Task: estimate the GGA-PBEsol result for titanium monoboride (TiB) (Pnma).
Answer: lattice constant a 6.061 Å, lattice constant b 3.034 Å, lattice constant c 4.528 Å, density 4.680 g/cm³, mean distance to the nearest neighbour 2.070 Å and shortest distance from Ti to its first shell of neighbours 2.335 Å
When TiB (Pnma) is measured, a = 6.14, c = 4.57 Å (polycrystal, Debye-Scherrer X-ray powder diffraction, on the paper's own axes) and the density is 4.56 g/cm³ (orthorhombic, theoretical density).